{"formula": "Lu2TaNbO8", "sg": "Immm", "xc": "MACE-MPA-0 (machine-learned potential)", "ΔH_f [eV/atom]": -3.30}
{"formula": "TaRuNiAl", "sg": "P4mm", "xc": "SevenNet-0 (machine-learned potential)", "remark": "doubtful: it relaxed to a cell whose proportions differ from the given one's by over 8%", "ΔH_f [eV/atom]": -0.57}
{"formula": "VSnS2Se2", "sg": "Pm", "case": "sheet, 1 layer", "xc": "PBE+D3(BJ)", "ΔH_f [eV/atom]": -0.45}
{"formula": "TaNb2B2", "sg": "P4/mbm", "xc": "PET-OMat-S (machine-learned potential)", "ΔH_f [eV/atom]": -0.65}
{"formula": "SrCaC2O6", "sg": "Pmc2_1", "xc": "PBE", "ΔH_f [eV/atom]": -2.31}
{"formula": "Co2Ni2Al3In", "sg": "I4mm", "xc": "PET-OMat-S (machine-learned potential)", "ΔH_f [eV/atom]": -0.41}
{"formula": "Al3SbAs2", "sg": "P3m1", "xc": "r²SCAN", "remark": "doubtful: it includes the strain energy of another functional's geometry", "ΔH_f [eV/atom]": -0.46}
{"formula": "h-MgO", "sg": "P63/mmc", "observed": "MgO (Fm-3m): formation enthalpy = -601.7 kJ/mol (298 K, Kubaschewski thermochemical tables)", "xc": "PBE+D4", "ΔH_f [eV/atom]": -2.59}